[DFT (LDA)] orthorhombic Cs₂KNaOAt₂ (Immm, no. 71): volume = 36.2 Å³/atom
[EAM (force field)] rhombohedral PtPd₃ (R3̄m, no. 166) (remark: without LO-TO splitting): highest zone-center phonon = 208 cm-1
[DFT-PBEsol] In (I4/mmm): resistivity times mean free path, ρλ (in the basal plane) = 7.309 10⁻¹⁶ Ω m², resistivity times mean free path, ρλ (along c) = 6.994 10⁻¹⁶ Ω m²
[DFT-PBEsol] cubic ZrRuSe (F4̄3m, no. 216): bulk modulus = 159 GPa
[DFT-r2SCAN] tetragonal Y₄FeRuNi₂ (I4/mmm, no. 139), ε_biax = -1.5% in the (110) plane: calculated band gap = 0.00 eV
[DFT-HSE06] cubic Cd₃ZnO₄ (P4̄3m, no. 215): calculated band gap = 1.22 eV [experiment: Cd3ZnO4 (alloy, Fm-3m): optical gap = 2.8 eV]
[DFT-HSE06] Rb2MnI4 (I4/mmm), -2.25% biaxial strain in the (001) plane, other dimensions held: calculated band gap = 3.63 eV
[optPBE-vdW] chalcopyrite-type ZnSnSb₂, ε_biax = +1.2% in the (001) plane (remark: without LO-TO splitting): highest zone-center phonon = 182 cm-1
[DFT-PBEsol] cubic Mg₆SiO₈ (Fm3̄m, no. 225) (remark: without LO-TO splitting): highest zone-center phonon = 646 cm-1
[optB88-vdW] NaLaTe2 (R-3m): lowest optical phonon at the zone centre (negative if imaginary) = 91.57 cm⁻¹
[DFT (LDA)] HgAlSBr (P3m1): mean electronic relative permittivity = 5.729, long-wavelength refractive index (mean over directions) = 2.393
[WC] hexagonal Ta₃N (P6̄m2, no. 187): density of states within about 0.2 eV of the Fermi level = 0.740 states/eV per atom, mean Fermi velocity = 3.849 10⁵ m/s
[DFT-PBEsol] tetragonal BeCu₂Cl₄ (I4̄2m, no. 121), external pressure of 16 GPa: volume = 15.0 Å³/atom
[DFT-PBEsol] orthorhombic AgGe₂SiP₄ (Fmm2, no. 42) (remark: without LO-TO splitting): highest zone-center phonon = 471 cm-1
[DFT-PBEsol] CuIrSnS4 (Imma) (remark: doubtful): static dielectric constant = 14.4
[DFT-r2SCAN] Ba4N2ClI (R-3m): density = 5.153 g/cm³, mean distance to the nearest neighbour = 2.977 Å, lattice constant a = 4.156 Å, lattice constant c = 47.81 Å, mean distance from the Ba site to its 3 nearest neighbours = 2.807 Å